Calculated properties

FeOCl (#59), transition: Néel by HSE06 fit to orders → Néel temperature in the mean-field approximation from a fit to HSE06 energies of magnetic configurations 372 K, Curie–Weiss temperature Θ<sub>CW</sub> from a spin-model fit to HSE06 energies of magnetic orders -414 K
MnW(PO<sub>4</sub>)<sub>2</sub> (#11), transition: Néel by HSE06 fit to orders → Néel temperature in the mean-field approximation from a fit to HSE06 energies of magnetic configurations 76 K, Curie–Weiss temperature Θ<sub>CW</sub> from a spin-model fit to HSE06 energies of magnetic orders -64 K, width of the magnon spectrum from mapping HSE06 energies of magnetic orders onto a spin model 22 meV, magnon velocity from HSE06 energy mapping 2.5 km s⁻¹
Ti2V4O9 (P-3c1), transition: Néel by HSE06 fit to orders → Néel temperature in the mean-field approximation from a fit to HSE06 energies of magnetic configurations 974 K, Curie–Weiss temperature Θ<sub>CW</sub> from a spin-model fit to HSE06 energies of magnetic orders -343 K, width of the magnon spectrum from mapping HSE06 energies of magnetic orders onto a spin model 218 meV, magnon velocity from HSE06 energy mapping 17.2 km s⁻¹
MnC6O2N6H8 (C2/m), transition: Néel by HSE06 fit to orders → Néel temperature in the mean-field approximation from a fit to HSE06 energies of magnetic configurations 3 K, Curie–Weiss temperature Θ<sub>CW</sub> from a spin-model fit to HSE06 energies of magnetic orders -4 K, width of the magnon spectrum from mapping HSE06 energies of magnetic orders onto a spin model 0.000 meV, magnon velocity from HSE06 energy mapping 0.4 km s⁻¹
magnesium nickel oxide Mg<sub>3</sub>NiO<sub>4</sub> (#221), transition: Néel by HSE06 fit to orders → Néel temperature in the mean-field approximation from a fit to HSE06 energies of magnetic configurations 481 K, Curie–Weiss temperature Θ<sub>CW</sub> from a spin-model fit to HSE06 energies of magnetic orders -546 K, width of the magnon spectrum from mapping HSE06 energies of magnetic orders onto a spin model 123 meV, magnon velocity from HSE06 energy mapping 45.0 km s⁻¹
Y3NiAlS7 (P63), transition: Néel by HSE06 fit to orders → Néel temperature in the mean-field approximation from a fit to HSE06 energies of magnetic configurations 103 K, Curie–Weiss temperature Θ<sub>CW</sub> from a spin-model fit to HSE06 energies of magnetic orders -103 K, width of the magnon spectrum from mapping HSE06 energies of magnetic orders onto a spin model 27 meV, magnon velocity from HSE06 energy mapping 12.4 km s⁻¹
Co-åkermanite (Ca<sub>2</sub>CoSi<sub>2</sub>O<sub>7</sub>), transition: Néel by HSE06 fit to orders → Néel temperature in the mean-field approximation from a fit to HSE06 energies of magnetic configurations 11 K, Curie–Weiss temperature Θ<sub>CW</sub> from a spin-model fit to HSE06 energies of magnetic orders -11 K, width of the magnon spectrum from mapping HSE06 energies of magnetic orders onto a spin model 2 meV, magnon velocity from HSE06 energy mapping 1.1 km s⁻¹
pyrophanite (MnTiO3) (R-3), transition: Néel by HSE06 fit to orders → Néel temperature in the mean-field approximation from a fit to HSE06 energies of magnetic configurations 132 K, Curie–Weiss temperature Θ<sub>CW</sub> from a spin-model fit to HSE06 energies of magnetic orders -166 K, width of the magnon spectrum from mapping HSE06 energies of magnetic orders onto a spin model 13 meV, magnon velocity from HSE06 energy mapping 4.3 km s⁻¹; vs experiment: Curie-Weiss temperature = -219 K (I, magnetic susceptibility), highest magnon energy = 10.7 meV (at 2 K, by inelastic neutron scattering)
V<sub>2</sub>Si<sub>2</sub>O<sub>7</sub> (#2), transition: Néel by HSE06 fit to orders → Néel temperature in the mean-field approximation from a fit to HSE06 energies of magnetic configurations 44 K, Curie–Weiss temperature Θ<sub>CW</sub> from a spin-model fit to HSE06 energies of magnetic orders -14 K